Simulation summary

Crystal  Space group  System  Method  Remark  Result  experiment
LaCuAlSi2  I4mm  -  HSE06  -  DOS near E_F (about ±0.2 eV) 0.204 states/eV per atom  -
Ba2TiTaO6  P4/mmm  -  r2SCAN  -  incompressibility 181 GPa  -
CrB-type calcium monosilicide  -  -  PBEsol+D3  -  DOS near E_F (about ±0.2 eV) 0.475 states/eV per atom; ⟨v_F⟩ 3.683 10⁵ m/s  -
Hf₂PZr₂  P3̄m1, #164  -  SevenNet-l3i5 (machine-learned potential)  without LO-TO splitting  highest-frequency Γ mode without LO–TO splitting 364 1/cm  -
BaBeGeO₄  Cm, #8  on the lattice of BaBeSiO4  HSE06  -  calculated band gap 5.98 eV  -
Cu₂O₄Si  I4̄2d, #122  +1.6% biaxial strain in the (001) plane, other dimensions held  LDA+U  -  magnetic moment per atom 0.29 μB/atom  -
CrRh₅  Cmmm, #65  -  PBEsol  -  a 3.749 Å; lattice constant b 11.22 Å; unit-cell edge length c 3.762 Å; ρ_calc 11.89 g/cm^3; average distance from each atom to its closest neighbor 2.612 Å  -
L12 Pt₃Ti  Pm3̄m, #221  -  r2SCAN  -  bulk resistivity at room temperature 14.5 μΩ cm  -
full-Heusler Pd₂ScSn  -  +3% uniaxial strain along [001], other dimensions held  CHGNet 0.3.0 (machine-learned potential)  -  E_strain 5.551 meV per atom; uniaxial stress (+ tensile, − compressive) 3.114 GPa  -
Ca₆HfS₈  Fm3̄m, #225  -  PET-OMat-S (machine-learned potential)  -  polycrystalline shear modulus in the Voigt-Reuss-Hill approximation 33.88 GPa; VRH Young's modulus 83.42 GPa; elastic stiffness constant C11 107.8 GPa; elastic stiffness constant C12 23.63 GPa; elastic stiffness constant C44 29.31 GPa; VRH Poisson's ratio 0.231  -
Bi₂LaNi  P4/nmm, #129  -  PBEsol  -  minimum optical phonon frequency ω_min at the Γ point (imaginary modes negative) -45.82 1/cm  -
VAu  P4/mmm  -  PBEsol  -  formation energy 0.03 eV atom⁻¹  -
AlCu₂Pt  F4̄3m, #216  -  HSE12s  -  incompressibility 162 GPa  -
HfMo₆Ti  Cmmm, #65  -  HSE06  -  DOS near E_F (about ±0.2 eV) 0.594 states/eV per atom  -
cobalt sulfarsenide  Pmn2₁, #31  -  PET-OMat-S (machine-learned potential)  -  formation energy -0.44 eV atom⁻¹  -
In4SnS3  I4/mmm  on the lattice of In4GeS3  PET-MAD-S 1.6 (machine-learned potential)  without LO-TO splitting  highest-frequency Γ mode without LO–TO splitting 220 1/cm  -
AlB₇N₈  P3m1, #156  +0.5% biaxial strain in the (0001) plane  r2SCAN  -  ε_zz (z normal to the (0001) plane) -0.077 %  -
Cd₂MgTe₄Zn  P4̄2m, #111  -  r2SCAN  -  formation energy -0.68 eV atom⁻¹  -
As₂BrClSr₄  P2/m, #10  +2% biaxial strain in the (100) plane  rev-vdW-DF2  -  calculated band gap 1.16 eV  -
TiAu2  I4/mmm  -  PBEsol+SOC  -  DOS near E_F (about ±0.2 eV) 0.637 states/eV per atom; maximum local spin moment 0.244 μ_B; largest magnitude of the atomic orbital moment μ_L 0.046 μ_B  -
Nb3Al5As  C2  -  LDA  -  formation energy -0.34 eV atom⁻¹  -
MoSe₄Zr  Pmmn, #59  -  r2SCAN  -  DOS near E_F (about ±0.4 eV) 0.536 states/eV per atom  -
PdAlF6  C2/m  -  vdW-DF-cx  -  minimum optical phonon frequency ω_min at the Γ point (imaginary modes negative) 88.72 1/cm  -
In₂NbO₈Ta  P2, #3  -1.5% biaxial strain in the (010) plane  PET-OMAD-S (machine-learned potential)  -  cell volume per atom 11.9 Å3/atom  -
Cd₂CuPt₃  P3̄m1, #164  -  PBEsol  -  DOS near E_F (about ±0.2 eV) 0.543 states/eV per atom; polycrystalline shear modulus in the Voigt-Reuss-Hill approximation 53.01 GPa; VRH Young's modulus 145.1 GPa; elastic stiffness constant C11 261.8 GPa; elastic stiffness constant C12 128.1 GPa; elastic stiffness constant C13 149.9 GPa  -
AuHfScZn  P4mm, #99  -  r2SCAN  -  formation energy -0.48 eV atom⁻¹  -
AuBiCa  P6₃mc, #186  -  PBEsol  -  cell volume per atom 25.4 Å3/atom  AuBiCa (F-43m): volume = 26.80 Å³/atom (diffraction)
Ca₈N₂P₂SeTe  Amm2, #38  -  r²SCAN+D4  -  electron effective mass m* 0.37 m_e  -
Heusler Ru₂SiV  -  -  r²SCAN+SOC  not the ground state  DOS near E_F (about ±0.2 eV) 0.550 states/eV per atom; maximum local spin moment 1.045 μ_B; largest magnitude of the atomic orbital moment μ_L 0.008 μ_B  -
InNi₆Sc₃Zn₂  Immm, #71  -  PBEsol  -  transverse sound velocity v_t of the polycrystalline aggregate 2.540 km/s; elastic-constant Debye temperature T_D 354.9 K  -
AlCNb₃  Pm3̄m, #221  -  N12  -  minimum optical phonon frequency ω_min at the Γ point (imaginary modes negative) 196.0 1/cm  -
lanthanum tungsten nitride  Pm, #6  -  EV93  doubtful: the gap is so narrow that the bands may be crossed or inverted  calculated band gap 0.12 eV  LaWN3 (R3c): band gap = 1.2 eV (powder)